Measurements on unstrained As2S3 (P-1) find a volume of 24.42 Å³/atom (diffraction). r2SCAN+D3(BJ) predicts that As$_{2}$S$_{3}$ [P$\bar{1}$, #2] (uniaxial strain ∥ [010]: +0.5%) has an average volume per atom of 24.7 Å3/atom.

GGA-PBEsol predicts that Sr3N2 [C2/m] (+3% uniaxial strain along [100]) has an average volume per atom of 21.0 Å3/atom.

LDA predicts that CsCuSe [P6$_{3}$/mmc, #194] has an average volume per atom of 26.3 Å3/atom.

Measurements on Nb2O5 (C2/c) find a volume of 11.91 Å³/atom (diffraction). GGA-PBEsol predicts that Nb$_{2}$O$_{5}$ [Pnma, #62] has an average volume per atom of 13.9 Å3/atom.

BEEF-vdW gives BaCuO$_{2}$ [P4/nmm, #129] (remark: doubtful) an average volume per atom of 15.4 Å3/atom.

SevenNet-0 (machine-learned potential) predicts that Y$_{5}$Ti$_{3}$N$_{8}$ [R$\bar{3}$m, #166] has an average volume per atom of 12.6 Å3/atom.

B1WC gives Mg$_{2}$Zn$_{2}$S$_{3}$Se [Cmm2, #35] an average volume per atom of 21.5 Å3/atom.

PET-OMat-S (machine-learned potential) predicts that TiSn$_{3}$S$_{6}$Se$_{2}$ [C2, #5] (under 0.5 GPa pressure) has an average volume per atom of 24.0 Å3/atom.